{"compound": "orthorhombic perovskite barium zirconium sulfide", "experiment": "band gap = 1.94 eV (powder)", "method": "revTPSS", "calculated bandgap [eV]": 1.09}
{"compound": "YNiAl", "space_group": "P-62m, No. 189", "method": "rVV10", "formation energy from the elements [eV/atom]": -0.60}